| compound | space group | case | theory | remark | result | measured |
|---|---|---|---|---|---|---|
| triclinic La₂W₂O₉ | - | V_W× defect, at the W-rich extreme | r²SCAN | - | E_f 12.77 eV | - |
| MnPt₇ | #225 | - | r²SCAN | - | net magnetic moment μ 0.00 Bohr magnetons per atom | - |
| ZnAl₂GeN₄ | #31 | (010) slab | r²SCAN | about 0.6 eV less on a face of like energy | ionisation energy I at the semilocal level 6.40 eV; semilocal EA 2.84 eV | - |
| SrPrCuSe₃ | #62 | (012) slab | r2SCAN+rVV10 | - | surface energy γ 0.73 J m-2 | - |
| CuMgInTe₃ | #81 | (001) slab | r²SCAN | - | surface energy γ 0.52 J m-2 | - |
| CaNi₅Si₃ | #62 | - | r²SCAN | - | computed energy gap 0.00 eV | - |
| Y₂HgO₄ | #12 | (111) slab | r²SCAN | - | surface energy γ 0.79 J m-2 | - |
| SrMg₈Zn₄ | #139 | (310) slab | r²SCAN | - | surface energy γ 0.86 J m-2 | - |
| sphalerite-type CdTe | - | - | HSE | - | computed energy gap 1.52 eV | band gap 1.5 eV (zinc blende) |
| Y₂Zn₁₅Al₂ | #166 | - | r²SCAN | - | formation enthalpy -0.28 eV per atom | - |
| ThIr₂Si₂ | #129 | (111) slab | r²SCAN | - | vacuum work function 4.25 eV | - |
| Sr₃Zr₂O₇ | #139 | start: r²SCAN | GW (G₀W₀@r2SCAN) | - | computed energy gap 5.47 eV | - |
| AlGeTe₃ | #162 | - | the study of doping limits (r2SCAN+rVV10, against HSE06's band edges) | - | p-type doping limit above the VBM 0.17 eV | - |
| kermesite (Sb₂OS₂) | #2 | - | r2SCAN+D4 | - | V/N 22.5 Å^3/atom | volume 21.36 Å³/atom (diffraction) |
| Mg₅Se₄S | #71 | (105) slab | r2SCAN+rVV10 | - | surface energy γ 0.53 J m-2 | - |
| La₂Cu₂Sn | #65 | (111) slab | r²SCAN | - | surface energy γ 0.87 J m-2 | - |
| antiperovskite Fe₃NiN | - | - | r²SCAN | - | theoretical density 7.47 g/cm^3; ΔE vs. competing phases 57 meV per atom; cohesive energy per atom 4.74 eV per atom; DOS(E_F) 0.73 per eV per atom | - |
| CuTaO₃ | #167 | - | the study of doping limits (r2SCAN, against HSE06's band edges) | - | p-type doping limit above the VBM 0.44 eV; n-type Fermi-level pinning position below the conduction band edge 1.729 eV | - |
| WNiP | #189 | (112̄2) slab, spin-restricted | r²SCAN | - | surface energy γ 1.94 J m-2 | - |
| Sr₂NiGa | #160 | (0001) slab, spin-restricted | r2SCAN+rVV10 | - | surface energy γ 0.37 J m-2 | - |
| SrSbSe₂F | #129 | Hᵢ defect | the study of a defect (r2SCAN+rVV10, against HSE06's band edges) | - | defect formation energy for a midgap Fermi level, minimized over the allowed atomic chemical potentials 0.08 eV | - |
| FeTi₂O₂(PO₄)₂ | #14 | element: O | r2SCAN, initial state alone | - | mean initial-state O 1s core-level binding energy 529.38 eV; maximum O 1s BE difference between sites (initial-state estimate) 0.62 eV | - |
| K₂SeO₃ | #147 | - | HSE | - | computed energy gap 5.73 eV | - |
| Ta₂Mo | #139 | - | RPA on RPBE's orbitals, for r2SCAN's lowest face | - | surface energy in the random phase approximation 2.97 J m-2 | - |